First-principles data

WTiO₅ in Pmn2₁, (100) surface plane, 9.5 Å film by HSEsol -> CBM depth below vacuum 5.26 eV
Pt₄Se₇Te, sheet by GGA-PBE (remark: doubtful) -> E_vac − E_VBM 5.04 eV
CoRh in P6̄m2 by RPBE -> density of states within about 0.2 eV of the Fermi energy 1.070 states/eV per atom, Fermi velocity averaged over the Fermi surface 3.655 10⁵ m/s, DOS spin polarization near EF -27.82 %, largest local magnetic moment (spin contribution) 1.971 Bohr magnetons
Ga2TeS in P-6m2, under +1.5% of biaxial strain in the (0001) plane (on the ordered crystal's own axes) by LDA -> calculated occupied-unoccupied gap 0.155 eV
Ti₃GeS₄Se₄, sheet by GGA-PBEsol -> E_form -0.95 eV per atom
zinc blende scandium nitride, (110) surface plane, 10.3 Å film by HSE -> calculated direct band gap 2.742 eV; vs observed: bulk ScN (rock-salt, Fm-3m): smallest direct gap 2.1 eV
Rb2Hg7 in P-3m1 by GGA-PBEsol -> density of states within about 0.4 eV of the Fermi energy 0.352 states/eV per atom
HgCd₂S₂Te in P3m1, neutral Te-on-Hg antisite (TeHg), 24-atom cell by GGA-PBEsol -> mean outward relaxation of the nearest neighbours around the defect 0.229 Å, maximum host-atom displacement Δr_max 1.448 Å
CdMg₅O₆ in C2/m, (100) surface plane, 9.2 Å film by GGA-PBE -> avg. NN distance rNN 2.082 Å, film thickness t from the outermost nuclear positions 8.093 Å, minimum interatomic distance 2.034 Å
Au in Fm-3m by LDA -> volume per atom 16.7 Å3/atom; vs observed: volume 16.88 Å³/atom (293 K, diffraction)
GeSiO₄ in C2 by GGA-PBEsol -> E_form -2.28 eV per atom
Os2P2NCl in Pc, (010) surface, 16.8 Å film by GGA-PBE -> E_vac − EF 5.06 eV